Simulation summary

InAlNSb(11-20) surface (R3m) (7.7 Å slab) was studied in LDA, where its electron affinity χ equals 4.66 eV.

Within PW91, BiCuSeO(100) surface (P4/nmm) (3.9 Å slab) is found to have an electron affinity χ of 3.29 eV.

V_Hf⁰ in a sheet of Hf2ZrS4Te2 (36-atom simulation cell) was studied in PBE, where its electron affinity χ equals 5.58 eV.

Within rev-vdW-DF2, a sheet of alpha-GeSe (Pnma) (2 layers) is found to have an electron affinity χ of 3.72 eV. Experimentally, GeSe (Pnma) has an electron affinity of 4.27 eV (ionisation energy less the band gap).